DFT (PBEsol) run on Ba2InVO6 (P4/mmm) finished: unit-cell parameter a = 4.055 Å, cell parameter along the c axis = 8.151 Å, ρ_calc = 6.646 g cm⁻³, mean NN distance = 2.124 Å
r2SCAN meta-GGA run on orthorhombic perovskite KNbO3, initial structure: Pm (remark: doubtful: it includes the strain energy of another functional's geometry) finished: total energy with respect to the R3m structure = 0.40 meV per atom
DFT (PBE) run on CsCl-type MgPd (Pm-3m) finished: density of states within about 0.2 eV of the Fermi energy = 0.429 states/eV per atom
PET-OMAD-S (machine-learned potential) run on CaAl2HfO6 (Imm2), uniaxially strained by -1.2% along [100] finished: strain-induced change in total energy = 1.261 meV per atom, uniaxial stress (tension positive) = -3.435 GPa
DFT (PBEsol) run on HfMoN (I-4m2) finished: density of states within about 0.2 eV of the Fermi energy = 0.485 states/eV per atom
DFT (PBEsol) run on CuS (P4_2/mmc), uniaxially strained by -1.6% along [100] finished: volume = 17.2 Å3/atom; vs observed: unstrained CuS (P63/mmc): volume = 17.01 Å³/atom (diffraction)
DFT (PBEsol) run on NbRh3 (Pm-3m), on the lattice of HfRh3 finished: mean NN distance = 2.750 Å, mean distance d_avg of the 12 nearest atoms from the Nb site = 2.750 Å
DFT (PBE) run on Sr2HfZrO6 (I4/m) (remark: doubtful) finished: mh* (harmonic average over directions) = 2.362 m_0